{"compound": "CsHSe", "space_group": "R3m", "system": "(11-20) surface, 8.4 Å film", "method": "sX-LDA", "calculated VBM–CBM gap [eV]": 3.04}
{"compound": "Hf3S2SeTe3", "system": "neutral Va_S in a sheet, 36-atom supercell", "method": "PBEsol", "remark": "doubtful", "electron work function [eV]": 4.47}
{"compound": "LaPt2PdSi2", "space_group": "P-3m1", "system": "(11-20) surface, 10.5 Å film", "method": "r²SCAN", "average nearest-neighbor distance [Å]": 2.567, "geometric slab thickness excluding atomic radii [Å]": 8.496, "shortest interatomic distance d_min [Å]": 2.370}
{"compound": "(311) cuprite Cu2O surface", "system": "film thickness 3.8 Å", "method": "HSE06", "CBM depth below vacuum [eV]": 3.93, "observed": "Cu2O (cuprite, Pn-3m): electron affinity = 3.2 eV"}
{"compound": "(010) Pd3Te2 surface", "space_group": "Ibam, orthorhombic", "system": "film thickness 21.9 Å", "method": "r2SCAN+SOC", "calculated VBM–CBM gap [eV]": 0.00}
{"compound": "(0001) Mn surface", "space_group": "P63/mmc, hexagonal", "system": "film thickness 9.9 Å", "method": "vdW-DF3-opt1", "surface formation energy [J/m2]": 3.01}
{"compound": "B4NP2As", "space_group": "Cm", "method": "TM", "remark": "doubtful: it includes the strain energy of another functional's geometry", "formation energy [eV per atom]": -0.14}
{"compound": "VBiSrO5", "space_group": "P-1, triclinic", "method": "r²SCAN", "remark": "doubtful", "average electron effective mass [m0]": 2.47}